DFT results

SevenNet-0 (machine-learned potential) predicts that CuInW2O8 (#3) has a Voigt–Reuss–Hill shear modulus of 33.60 GPa, a Young's modulus (Voigt–Reuss–Hill average) of 91.47 GPa, a Voigt-Reuss-Hill Poisson ratio ν_VRH of 0.361, a polycrystalline longitudinal elastic wave velocity vl of 4.499 km s⁻¹, an aggregate shear-wave velocity VS of 2.099 km s⁻¹ and a Debye characteristic temperature from elastic data of 305.4 K.
HSE06@PBE predicts that Ga8P3As5 (#38) has a calculated direct gap Eg,dir of 1.725 eV.
SevenNet-l3i5 (machine-learned potential) gives MgZn4O5 (#8) (+2% biaxial strain in the (100) plane) a strain energy Es of 5.511 meV/atom and a mean in-plane stress σ∥ (positive = tensile) of 3.573 GPa.
PBEsol gives Mg6S5Se (P3m1) (+2% biaxial strain in the (10-10) plane) an electron band mass of 0.24 m_e.
GW (G0W0 from PBE) gives wurtzite MgO (#186) a calculated electronic band gap of 5.77 eV. Experimentally, MgO (phase not stated) has a band gap of 7.8 eV (bulk value, approximate).
GW (G0W0 from PBE) gives oldhamite (CaS) a calculated direct gap Eg,dir of 5.030 eV. In experiments on it, the smallest direct gap is 5.34 eV (NaCl type, single crystal, 2 K, direct gap at X point).
HSE06@PBE predicts that SiO2 (#180) (+1.5% uniaxial strain along [1-100]) has a calculated direct gap Eg,dir of 7.652 eV. When unstrained SiO2 (P42/mnm) is measured, the optical gap is 8.75 eV (single crystal, 290 K, optical absorption threshold).
PBE gives InGa4As5 (#82) a hole effective mass (harmonic mean over directions) of 0.057 m_e.
r2SCAN gives Ru4Ge3Si (#146) (-2.25% biaxial strain in the (0001) plane) a strain energy Es of 19.54 meV/atom and a mean in-plane stress σ∥ (positive = tensile) of -10.06 GPa.
r2SCAN predicts that Sr4Nb2O9 (P-3m1) (on the lattice of Ba4Nb2O9) has a calculated electronic band gap of 3.31 eV.
PBE predicts that MnO (#119) (remark: doubtful) has a density of states N(E) averaged over approximately EF ± 0.4 eV of 0.062 states/eV per atom.
r2SCAN predicts that cubic TaN has a volume per atom of 10.7 Å³ per atom. In experiments on TaN (P6/mmm), the volume is 11.28 Å³/atom (diffraction).
PBEsol predicts that WMoO6 (#103) (remark: doubtful) has an electron band mass of 0.25 m_e.
PBEsol predicts that CdZnGe2O6 (#146) has a second-order elastic constant C33 of 201.7 GPa, a second-order elastic constant C44 of 25.39 GPa, a Voigt-Reuss-Hill Poisson ratio ν_VRH of 0.351, a polycrystalline longitudinal elastic wave velocity vl of 5.876 km s⁻¹, an aggregate shear-wave velocity VS of 2.813 km s⁻¹ and a Debye characteristic temperature from elastic data of 427.6 K.
PBEsol gives Al2CTe (#160) (+3% shear strain between [1-100] and [0001]) a lowest optical-branch frequency at the BZ center (negative for an imaginary mode) of 106.6 cm-1.
PET-OMat-S+D3(BJ) (machine-learned potential) gives In2SeS (#187) (P-6m2 order with 0% unlike pairs) a total energy with respect to the P-6m2 configuration with 33% unlike-atom pairs of -0.823 meV/atom.
PET-MAD-S 1.6+D3(BJ) (machine-learned potential) gives In2GaAlSb4 (#25) a volume per atom of 31.5 Å³ per atom.
LDA gives cuprostibite (Cu2Sb) a density of states N(E) averaged over approximately EF ± 0.2 eV of 0.293 states/eV per atom.
LDA gives Sb3Al3PAs5 (P3m1) a density of states N(E) averaged over approximately EF ± 0.4 eV of 0.191 states/eV per atom.
r2SCAN predicts that ZrRuN2 (P4/mmm) (remark: doubtful: it includes the strain energy of another functional's geometry) has a formation energy per atom of -0.76 eV atom⁻¹.
PBE predicts that a free-standing 2D crystal of Nb2Se2STe (remark: doubtful) has a work function Φ of 5.23 eV.
r2SCAN predicts that AlB2Sb3 (#156) has a density of states N(E) averaged over approximately EF ± 0.4 eV of 0.326 states/eV per atom.
r2SCAN gives BaSrNb2O6 (#225) a volume per atom of 13.5 Å³ per atom.
PBE predicts that NbSi (#65) (on the lattice of ZrSi) has a density of states N(E) averaged over approximately EF ± 0.2 eV of 0.664 states/eV per atom.
rVV10 gives B6N5P (R32) an a-axis length of 4.581 angstrom, a c lattice constant of 20.83 angstrom, a ρ of 2.182 g/cc and a mean NN distance of 1.504 angstrom.
PBE predicts that YAlTaNbO8 (P2) (-1% uniaxial strain along [010]) has a hole effective mass (harmonic mean over directions) of 1.944 m_e, a strain energy Es of 0.620 meV/atom and a longitudinal stress in uniaxial tension (+) or compression (−) of -1.415 GPa.
PBE+D3(BJ) gives Sb4S3Te3 (#12) (+2.4% uniaxial strain along [001]) a volume per atom of 28.5 Å³ per atom.
MACE-MPA-0 (machine-learned potential) gives zircon-type ScPO4 (#141) (-1% biaxial strain in the (001) plane) a volume per atom of 10.8 Å³ per atom. When unstrained ScPO4 (I41/amd) is measured, the volume is 10.50 Å³/atom (diffraction).
PBEsol gives CSi3 (P3m1) a density of states N(E) averaged over approximately EF ± 0.2 eV of 0.240 states/eV per atom and a Fermi-surface average of vF of 5.689 10⁵ m/s.
PBE predicts that AgAlSSe (#160) (-1.5% biaxial strain in the (0001) plane) has an out-of-plane strain normal to (0001) of 1.394 %.
revPBE predicts that a free-standing 2D crystal of MoO3 (+0.8% biaxial strain in its plane) has a VBM depth below vacuum of 8.48 eV.
GW (G0W0 from LDA) gives HfZrO4 (P-4m2) a calculated direct gap Eg,dir of 6.158 eV.